DFT results

Compound	Space group	Case	Functional	Calculated E_gap [eV]	experiment
PdCuIn₄	P4/mmm	-	HSE12s	0.0	-
WNi₂(101̄0) surface	P6/mmm	3.5 Å film	DFT-LDA	0.0	-
Hg₄Tl₈TeSeO₂	C2/m	-	HSE06 hybrid DFT	0.0	-
ZrSnSe₄	Cmc2₁	2D form, 2 layers	HSE06+D3(BJ)	1.3	-
BeZn₂Se₂Te	P3m1	-	r2SCAN meta-GGA	1.9	-
HfTi₂Al₄	I4/mmm	-	r2SCAN meta-GGA	0.0	-
CaRhZn₂	Cmcm	-	HSEsol+SOC	0.0	-
Rb2K2CdP2	R-3m	-	r2SCAN meta-GGA	1.0	-
MoCuAl₄	P4/mmm	-	vdW-DF3-opt1	0.0	-
Ni₃CuAl₂(110) surface	P4/mmm	8.2 Å film	HSE06 hybrid DFT	0.0	-
FeCo6Pd	P3m1	-	HSE06 hybrid DFT	0.0	-
ZnMoO₄	P2₁/c	-	HSE06 hybrid DFT	6.0	ZnMoO4 (P2/c): band gap = 3.17 eV (powder, diffuse reflectance)
Li3TaO4	C2/m	(010) surface, 4.6 Å film	r2SCAN+D3(BJ)-ATM	1.3	bulk Li3TaO4 (alloy, Fm-3m): band gap = 4.65 eV
Cu₄ZnCdSn₂S₈	C2	-	HLE17	0.9	-
NiAs-type CoS(101̄0) surface	P6₃/mmc	5.7 Å film	HISS	0.0	-
MgRuNiAl(110) surface	F4̄3m	8.4 Å film	r2SCAN meta-GGA	0.0	-